DFT results

compound	space group	case	theory	remark	result	observed
r-BS	-	carriers: electrons, per-atom: 0.05	r²SCAN	-	superconducting temperature with 0.05 electrons per atom in r2SCAN 8.7 K; superconducting temperature by anisotropic theory with 0.05 electrons per atom in r2SCAN 7.9 K; electron-phonon coupling λ with 0.05 electrons per atom in r2SCAN 0.73; logarithmic mean energy of the phonons that couple with 0.05 electrons per atom in r2SCAN 22.5 meV	-
NaSrGe2O6	Fm-3m	-	r2SCAN+rVV10	the magnetic order is undecided	largest atomic moment 0.16 μB; magnetisation 0.11 T; size of the spin polarisation at Fermi level 92 %; lead of parallel spins over the best other order 3 meV per magnetic atom	-
Cu<sub>2</sub>Hg<sub>3</sub>Ga<sub>2</sub>S<sub>2</sub>Cl<sub>6</sub>	P-1	-	DD-r2SCANH with spin-orbit coupling	-	theoretical band gap 3.23 eV	-
Mg<sub>2</sub>In<sub>4</sub>Ge<sub>2</sub>AsP<sub>7</sub>	Cm	-	HSE06	-	formation energy -0.35 eV per atom	-
BaZnF<sub>4</sub>	P2<sub>1</sub>/c	-	r²SCAN	-	bulk modulus 65 GPa	-
Zn<sub>4</sub>SiO<sub>6</sub>	P2<sub>1</sub>	-	r²SCAN	-	largest longitudinal piezoelectric stress coefficient 0.99 C/m²; largest longitudinal piezoelectric strain coefficient 9.8 pC/N; largest longitudinal piezoelectric voltage coefficient 122.7 mV m/N; largest piezoelectric shear coefficient 14.5 pC/N; hydrostatic piezoelectric coefficient 1.3 pC/N; largest coupling of a longitudinal thickness vibration 8.0 %	-
V<sub>2</sub>CH	R-3m	-	r²SCAN	-	volume 8.4 Å³ per atom	-
HgZnS2	I-42d	-	r2SCANh	-	net magnetic moment 0.00 μB per atom	-
Ba<sub>2</sub>Fe<sub>4</sub>OS<sub>5</sub>	Pmm2	-	r²SCAN	-	formation energy -1.32 eV per atom	-
Y<sub>2</sub>ZnS	Cmcm	-	r²SCAN	-	volume 22.4 Å³ per atom	-
SrMg<sub>2</sub>TeO<sub>6</sub>	C2/m	temperature: 300	Boltzmann equation in PET-MAD, on a structure that the potential relaxed and DFT didn't	-	mean lattice thermal conductivity at 300 K by the Boltzmann equation in a learned potential 7.71 W/(m K); lattice thermal conductivity in its best direction at 300 K by the Boltzmann equation in a learned potential 9.93 W/(m K); lattice thermal conductivity in its worst direction at 300 K by the Boltzmann equation in a learned potential 5.63 W/(m K); ratio of the best direction's lattice thermal conductivity to the worst's at 300 K by the Boltzmann equation in a learned potential 1.76; mean lattice thermal conductivity with one isotope of each element at 300 K by the Boltzmann equation in a learned potential 7.84 W/(m K); mean width of the phonons, as a share of their frequency, at 300 K by the Boltzmann equation in a learned potential 1.45 %	-
HfTi<sub>2</sub>Nb<sub>4</sub>Mo(11-20) surface	R3m	-	r²SCAN	-	surface energy 2.11 J/m²	-
Ho<sub>4</sub>CSe<sub>3</sub>	Cmmm	-	r²SCAN	4f moments left out	net magnetic moment 0.00 μB per atom	-
SrLu<sub>2</sub>O<sub>4</sub>	Cmcm	-	r²SCAN	-	formation energy -3.60 eV per atom	-
ZrTaAsS(10-13) surface	P3m1	-	r2SCAN+rVV10	-	surface energy 2.13 J/m²	-
Li<sub>2</sub>Nb<sub>4</sub>O<sub>11</sub>	R-3c	-	HSE06, of the electrons alone, at long wavelengths	-	birefringence 0.062; refractive index 2.228	-
MgGa<sub>2</sub>SiN<sub>4</sub>	I-42m	-	r²SCAN	-	density 4.70 g/cm³; energy above competing phases 29 meV/atom; cohesive energy 4.88 eV/atom	-
Mg<sub>3</sub>Bi<sub>2</sub>	P4<sub>2</sub>/nmc	-	r²SCAN	-	bulk modulus 34 GPa	Mg3Bi2 (P-3m1): bulk modulus 38.4 GPa (resonant ultrasound spectroscopy)
CsAuP	Cmce	-	HSE06	-	theoretical band gap 1.42 eV	-
Si<sub>8</sub>C<sub>7</sub>	C222	-	r²SCAN	-	volume 11.1 Å³ per atom	-
Be<sub>2</sub>BO<sub>2</sub>(BO<sub>3</sub>)	Ima2	-	r²SCAN	-	density 2.62 g/cm³; energy above competing phases 10 meV/atom; cohesive energy 6.55 eV/atom	-
TiTa<sub>3</sub>B<sub>8</sub>	P6/mmm	-	r²SCAN	-	density 10.46 g/cm³; energy above competing phases 39 meV/atom; cohesive energy 7.31 eV/atom; states at Fermi level 0.25 per eV per atom	-
Mn<sub>3</sub>ScO<sub>6</sub>	Ibca	-	r²SCAN	-	formation energy -2.50 eV per atom	-
Mg<sub>3</sub>NbN<sub>3</sub>F	R3m	-	r²SCAN	-	density 4.31 g/cm³; energy above competing phases 115 meV/atom; cohesive energy 4.90 eV/atom; states at Fermi level 0.24 per eV per atom	-